DFT results

1. CsInCdCl<sub>6</sub> (P312, trigonal): PET-OMAD-S (machine-learned potential) VRH shear modulus G 5.83 GPa, Hill-averaged Young's modulus 15.59 GPa, elastic tensor component C<sub>11</sub> 30.38 GPa, elastic tensor component C<sub>12</sub> 15.80 GPa, elastic tensor component C<sub>13</sub> 11.12 GPa, elastic tensor component C<sub>33</sub> 16.24 GPa
2. MoZrVS<sub>6</sub> (P3m1, trigonal): rev-vdW-DF2 density 4.236 g cm⁻³, ⟨d<sub>NN</sub>⟩ 2.452 Å, a-axis lattice constant 3.381 Å, unit-cell parameter c 17.04 Å, mean distance between the molybdenum site and the 6 closest atoms 2.451 Å
3. Bi<sub>4</sub>Ga<sub>4</sub>Se<sub>8</sub>TeS<sub>3</sub> (Pm, monoclinic): PET-MAD-S 1.6+D3(BJ) (machine-learned potential) mean atomic volume 26.9 Å^3/atom
4. Mo₄ReS₆Te₄ (R3m, rhombohedral): r2SCAN-L (remark: doubtful: it includes the strain energy of another functional's geometry) formation enthalpy -0.53 eV per atom
5. C<sub>6</sub>H<sub>8</sub>N<sub>10</sub>O<sub>10</sub> (P-1, triclinic), (010)-plane biaxial strain: +1.6%: B3PW91 calculated bandgap 3.91 eV
6. SnSi<sub>4</sub>C (P3m1, trigonal), (0001)-plane biaxial strain: -3%, cell clamped out of plane: DFT-HSE06 calculated bandgap 0.00 eV
7. In<sub>2</sub>Ga<sub>2</sub>PSb<sub>3</sub> (P3m1, trigonal), (0001)-plane biaxial strain: -1.6%: DFT-PBEsol E<sub>strained</sub> − E<sub>unstrained</sub> 5.014 meV atom⁻¹, avg. in-plane stress (+ = tension) -1.694 GPa
8. Mo<sub>2</sub>B (P-31m, trigonal): DFT-HSE06 N(E) within ~0.2 eV of E<sub>F</sub> 0.346 states/eV per atom
9. Pd<sub>4</sub>AuCuSn<sub>4</sub> (Pm, monoclinic): MACE-MPA-0 (machine-learned potential) bulk elastic modulus 97 GPa
10. calcium ferrite-type CaAl2O4 (Pnma), at 8 GPa: CHGNet 0.3.0 (machine-learned potential) mean atomic volume 9.3 Å^3/atom; vs experimental value: CaAl2O4 (P21/c) at ambient pressure: volume 12.73 Å³/atom (diffraction)
11. ZrTiCo<sub>2</sub> (Fm-3m, cubic): EAM (force field) (remark: without LO-TO splitting) top zone-centre optical mode 254 1/cm
12. CGa4Cl6O (R3m), at 1 GPa: r2SCAN+D3(BJ)-ATM mean atomic volume 24.0 Å^3/atom
13. HfTiAl (P6<sub>3</sub>/mmc, hexagonal): MACE-MPA-0 (machine-learned potential) mean atomic volume 18.2 Å^3/atom
14. VRh (Cmmm, orthorhombic), -1.5% [010] uniaxial strain: DFT-PBEsol N(E) within ~0.2 eV of E<sub>F</sub> 0.849 states/eV per atom, mean carrier speed at the Fermi energy 2.756 10⁵ m/s, E<sub>strained</sub> − E<sub>unstrained</sub> 2.269 meV atom⁻¹, axial stress under uniaxial loading (tensile positive) -3.454 GPa
15. Na<sub>2</sub>CdCl<sub>4</sub> (C2/m, monoclinic): DFT-r2SCAN m<sub>e</sub>* 0.43 m_e
16. Pb<sub>2</sub>SeTe (P4/mmm, tetragonal): LDA (VWN) (remark: doubtful: the gap is so narrow that the bands may be crossed or inverted) calculated bandgap 0.09 eV; vs experimental value: PbSe0.5Te0.5 (alloy, Fm-3m): band gap 0.3 eV (300 K, optical gap)
17. PdGa (Pm-3m): DFT-HSE06 N(E) within ~0.2 eV of E<sub>F</sub> 0.293 states/eV per atom, mean carrier speed at the Fermi energy 10.39 10⁵ m/s
18. UNi<sub>5</sub>Si<sub>3</sub> (P4/mmm, tetragonal): rev-vdW-DF2 magnetic moment per atom 0.00 μB per atom
19. B1 YN, +1.5% [001] uniaxial strain: DD-RSH-CAM calculated bandgap 1.10 eV; vs experimental value: unstrained YN (Fm-3m): band gap 1.5 eV
20. TiRu<sub>7</sub> (Fm-3m, cubic): DFT-r2SCAN density 11.36 g cm⁻³, ⟨d<sub>NN</sub>⟩ 2.693 Å, a-axis lattice constant 7.617 Å, mean distance between the ruthenium site and the 12 closest atoms 2.693 Å
21. Ga4B3As7 (R3m): PET-OMAD-S+D3(BJ) (machine-learned potential) elastic tensor component C<sub>44</sub> 44.97 GPa, isotropic Poisson ratio (VRH) 0.258, H<sub>V</sub> (empirical estimate) 7.600 GPa, longitudinal sound velocity v<sub>l</sub> (polycrystalline) 5.314 km/s, aggregate shear-wave velocity V<sub>S</sub> 3.034 km/s, θ<sub>D</sub> from the mean sound velocity 382.1 K
22. V<sub>5</sub>Ru (P4/mmm, tetragonal): DFT-r2SCAN formation enthalpy -0.23 eV per atom
23. Na<sub>2</sub>O (Pnma, orthorhombic): DFT-PBEsol VRH shear modulus G 20.39 GPa, Hill-averaged Young's modulus 53.15 GPa, isotropic Poisson ratio (VRH) 0.303, longitudinal sound velocity v<sub>l</sub> (polycrystalline) 5.269 km/s, aggregate shear-wave velocity V<sub>S</sub> 2.800 km/s
24. P (Pa-3, cubic): r2SCAN+rVV10 mean atomic volume 34.8 Å^3/atom; vs experimental value: P (Cmce): volume 19.03 Å³/atom (293 K, diffraction)